{"compound": "pyrite palladium diselenide", "method": "GGA-PBEsol", "length of lattice vector a [angstrom]": 6.151, "calculated density [g cm⁻³]": 7.546, "mean nearest-neighbour distance [angstrom]": 2.491, "shortest interatomic contact [angstrom]": 2.451, "measured": "PdSe2 (distorted pyrite-type orthorhombic, Pbca): density = 6.77 g/cm³"}
{"compound": "BiSbSe₂Te", "space_group": "R3m", "method": "r2SCAN+D3(BJ)", "length of lattice vector a [angstrom]": 4.174, "unit cell dimension c [angstrom]": 29.62, "calculated density [g cm⁻³]": 6.870, "mean nearest-neighbour distance [angstrom]": 2.900, "average layer-to-layer distance [angstrom]": 9.873, "measured": "a = 4.16, c = 29.41 Å (powder XRD of crushed crystals)"}